First-principles data

La3Si2 [#127] by BEEF-vdW -> mean atomic volume 28 Å³/atom
rhombohedral LiNbO3 [#161] by revPBE+D3 -> mean atomic volume 10 Å³/atom [expt.: volume = 10.62 Å³/atom (300 K, diffraction)]
Pt2Al3 [#164] by rev-vdW-DF2 -> mean atomic volume 16 Å³/atom
LaCuOS [#129] by B3LYP -> mean atomic volume 18 Å³/atom [expt.: volume = 17.00 Å³/atom (diffraction)]